Simulation summary

We ran optB88-vdW on TaNbPd2 (P4/mmm) and found that its volume is 16.4 Å³/atom.
When TiVInC (P$\bar{6}$m2, no. 187) is calculated with vdW-DF3-opt2, the density of states within about 0.2 eV of the Fermi level is 0.647 states/eV per atom.
We ran DFT-PBEsol on CsLaTl2I6 (R3) and found that its hole mass (harmonic mean over directions) is 0.753 m_e, its shear modulus (Hill average) is 2.01 GPa, its Young's modulus (Hill average) is 5.64 GPa, its elastic constant C11 is 13.55 GPa and its elastic constant C12 is 11.23 GPa.
We ran LDA+SOC on TaNi2Ga (Fm-3m) (on the lattice of HfNi2Ga) and found that its net magnetic moment is 0.00 μB/atom.
When wurtz-stannite ZnCu$_{2}$SiS$_{4}$ is calculated with DD-r2SCANH, the calculated smallest direct gap is 2.770 eV. When ZnCu2SiS4 (Pmn21) is measured, the smallest direct gap is 3.39 eV (wurtz-stannite, single crystal, E perpendicular to c, extrapolated to 0 K, piezoreflectance).
We ran DFT-HSE06 on GaAs (P63/mmc) (remark: doubtful: it includes the strain energy of another functional's geometry) and found that its formation energy is -0.01 eV/atom. In the lab, GaAs (F-43m) shows a formation enthalpy of -87.7 kJ/mol, or -0.4545 eV/atom (298 K, tin solution calorimetry).
We ran DFT-PBEsol on WPt$_{3}$Cu$_{2}$ (P4/mmm, no. 123) (remark: without LO-TO splitting) and found that its highest zone-center phonon frequency is 233 cm-1.
We ran PET-OMat-S (machine-learned potential) on CaPb$_{2}$SnTe$_{4}$ (P2/m, no. 10) (+2.4% uniaxial strain parallel to [001]) and found that its volume is 34.5 Å³/atom.
When TlIn$_{4}$I$_{2}$Br$_{3}$ (Imm2, no. 44) is calculated with DFT (LDA), the hole mass (harmonic mean over directions) is 0.207 m_e.
When Hf3CO2 (Immm) (+1% biaxial strain in the (001) plane) is calculated with mBEEF, the density of states within about 0.2 eV of the Fermi level is 0.301 states/eV per atom.
We ran r2SCAN+rVV10 on TiMn$_{2}$Ga (Fm$\bar{3}$m, no. 225) (remark: doubtful) and found that its net magnetic moment is 1.17 μB/atom.
When Sc$_{3}$InAl$_{2}$N$_{6}$ (P3m1, no. 156) is calculated with DFT-PBEsol, the mean electron effective mass is 0.40 m_e.
We ran PET-OMat-S (machine-learned potential) on La2CdO2 (I4/mmm) and found that its volume is 23.1 Å³/atom.
When ordered Sn$_{0.4}$Si$_{0.6}$ (R3m, no. 160) is calculated with DFT-HSE06, the volume is 25.6 Å³/atom.
When HgTe (P4$_{2}$/mnm, no. 136) is calculated with DFT-PBEsol, the volume is 36.6 Å³/atom. Experiment gives HgTe (F-43m) a volume of 34.01 Å³/atom (diffraction).
When TiVCo2Bi2 (P-4m2) is calculated with r2SCAN+rVV10 (remark: doubtful), the density of states within about 0.2 eV of the Fermi level is 0.394 states/eV per atom, the spin polarisation near the Fermi level is 99.32 % and the largest spin moment on one atom is 1.923 μB.
When PbCdSnS3 (P3m1) is calculated with DFT-PBEsol, the formation energy is -0.52 eV/atom.
When NaSr$_{2}$InI$_{6}$ (R3, no. 146) is calculated with DFT-PBEsol, the bulk modulus is 16 GPa.
We ran HISS on Sc$_{2}$HfPt$_{3}$ (Immm, no. 71) and found that its volume is 18.5 Å³/atom.
We ran DFT-HSE06 on SrAg4P2 (R-3m) and found that its formation energy is -0.32 eV/atom.
We ran PET-MAD-S 1.6+D3(BJ) (machine-learned potential) on In$_{7}$P$_{2}$Sb$_{5}$ (R3m, no. 160) and found that its volume is 31.7 Å³/atom.
We ran DFT-PBEsol on Pb3Cd2SeTe4 (R-3m) and found that its volume is 29.7 Å³/atom.
When RhNi$_{3}$ (I4/mmm, no. 139) (in the CoNi$_{3}$ lattice) is calculated with DFT-HSE06 (remark: doubtful: the run may have ended in a false, metastable or unconverged electronic or spin state), the lowest optical phonon at the zone centre (negative if imaginary) is 109.8 cm⁻¹.
When Sn$_{3}$S$_{3}$Se$_{2}$Te (P3m1, no. 156) is calculated with DFT-HSE06 (remark: doubtful: it includes the strain energy of another functional's geometry), the formation energy is -0.32 eV/atom.
When CeAu2In (Fm-3m) is calculated with DFT-r2SCAN, the density of states within about 0.2 eV of the Fermi level is 0.681 states/eV per atom, the mean Fermi velocity is 4.825 10⁵ m/s, the spin polarisation near the Fermi level is 26.98 % and the largest spin moment on one atom is 0.916 μB.
When NbO (Pm-3m) (at 2.5 GPa) is calculated with DFT-PBEsol, the volume is 12.2 Å³/atom. When NbO (Pm-3m) at ambient pressure is measured, the volume is 12.44 Å³/atom (diffraction).
When TiSnPtS$_{6}$ (P3m1, no. 156) is calculated with rVV10, the lowest optical phonon at the zone centre (negative if imaginary) is 22.21 cm⁻¹.
When ordered Sc$_{0.25}$In$_{0.25}$Al$_{0.5}$N (C2/m, no. 12) is calculated with TPSS (remark: doubtful: it includes the strain energy of another functional's geometry), the formation energy is -1.01 eV/atom.
We ran DFT-HSE06 on LaPdGa3 (I4mm) and found that its volume is 20.1 Å³/atom.
We ran DFT-PBEsol on Zn$_{6}$S$_{5}$Te (Cm, no. 8) (+1% uniaxial strain parallel to [010]) and found that its lowest optical phonon at the zone centre (negative if imaginary) is 45.55 cm⁻¹.
We ran DFT-HSE06 on ZnAlInTiO$_{6}$ (R3, no. 146) and found that its calculated band gap is 4.63 eV.
We ran PET-OMat-S (machine-learned potential) on ordered Ge$_{0.5}$Si$_{0.5}$SSe (C2, no. 5) and found that its bulk modulus is 18 GPa.